Computed values

Au2PbPBi (Amm2) by PBE → average volume per atom 28.9 A^3/atom
wurtzite GaN (P63mc), biaxial ε_∥ = +1%, (0001) plane by Tersoff (force field) → average volume per atom 11.5 A^3/atom [measured: unstrained GaN (P63mc): volume 11.52 Å³/atom (diffraction)]
TiMoC (P3m1) by SevenNet-0 (machine-learned potential) → average volume per atom 12.8 A^3/atom
ordered Hf0.5Zr0.5GeO4 (I-4), biaxial ε_∥ = -1.5%, (001) plane by PBE → average volume per atom 10.5 A^3/atom
ordered InAs0.6Sb0.4 (C2) by PET-OMAD-S+D3(BJ) (machine-learned potential) → average volume per atom 29.6 A^3/atom
CoPt2Ni (P3m1), biaxial ε_∥ = -3%, (0001) plane by PBEsol → average volume per atom 12.6 A^3/atom
Ni3Sn2Bi2 (C2/m), biaxial ε_∥ = -2%, (010) plane by r2SCAN → average volume per atom 18.9 A^3/atom
ordered WS0.5Se1.5 (P-3m1) by GFN1-xTB (tight binding) → average volume per atom 18.4 A^3/atom
half-Heusler LiZnAs by revPBE → average volume per atom 18.3 A^3/atom
hcp Ni (P63/mmc) by EAM (force field) → average volume per atom 11.0 A^3/atom [measured: Ni (Fm-3m): volume 10.94 Å³/atom (diffraction)]
B20 NiSi, uniaxial strain ∥ [001]: +1.2% by PET-OMat-S (machine-learned potential) → average volume per atom 11.4 A^3/atom [measured: unstrained NiSi (Pnma): volume 12.10 Å³/atom (diffraction)]
ordered FeAs0.5Sb0.5 (Amm2), biaxial ε_∥ = +3%, (001) plane by PBEsol → average volume per atom 15.4 A^3/atom
NiPt (Pm-3m) by PBEsol → average volume per atom 12.7 A^3/atom
WHf2SiO8 (Pm) by PBEsol → average volume per atom 10.9 A^3/atom
Co3Pt2Si10 (I4/mmm), -1% biaxial strain in the (100) plane by PET-OMat-S (machine-learned potential) → average volume per atom 13.9 A^3/atom
Mg2SbSe2 (P63/mmc) by LDA → average volume per atom 24.0 A^3/atom
MgZn7O8 (Cm), +1% uniaxial strain along [100] by PBEsol → average volume per atom 11.9 A^3/atom
CuZnS2 (P3m1), biaxial ε_∥ = +1%, (0001) plane by PBE → average volume per atom 19.3 A^3/atom
LiTaF3 (P63/mmc), uniaxial strain ∥ [1-100]: -1.6% by r2SCAN → average volume per atom 17.2 A^3/atom
LiFe6Ga4 (R-3m) by PBEsol → average volume per atom 12.7 A^3/atom
Nb2C (P-3m1), biaxial ε_∥ = +0.8%, (0001) plane by PBE → average volume per atom 14.3 A^3/atom
Ag2Se (P212121), biaxial ε_∥ = +1.5%, (001) plane by PBEsol → average volume per atom 19.2 A^3/atom [measured: unstrained Ag2Se (P212121): volume 19.80 Å³/atom (diffraction)]
PbAl2ZrSe6 (I-42m) by PBE → average volume per atom 23.1 A^3/atom
AuInSn3 (Cc), uniaxial strain ∥ [001]: -1.5% by r2SCAN → average volume per atom 25.1 A^3/atom
MgSn3Zn2O6 (Pm), -0.5% biaxial strain in the (001) plane by MACE-MPA-0+D3(BJ) (machine-learned potential) → average volume per atom 15.1 A^3/atom
NbFeSb (F-43m) by PET-OMat-S (machine-learned potential) → average volume per atom 17.7 A^3/atom
B2 PdCu (Pm-3m) by r2SCAN → average volume per atom 13.3 A^3/atom [measured: volume 13.34 Å³/atom (diffraction)]
AgBiS2 (R-3m) by PBE+D3 → average volume per atom 22.0 A^3/atom [measured: AgBiS2 (P-3m1): volume 22.79 Å³/atom (diffraction)]
ordered InP0.4As0.6 (R3m) by RPBE → average volume per atom 29.7 A^3/atom
ordered Cd0.25Hg0.75S (P3m1) by Stillinger-Weber (force field) → average volume per atom 25.1 A^3/atom
CuCrHfSe4 (P2/m), uniaxial strain ∥ [001]: +2% by PBEsol → average volume per atom 19.6 A^3/atom
TiSSe (P2/m) by PBE+D3(BJ) → average volume per atom 19.3 A^3/atom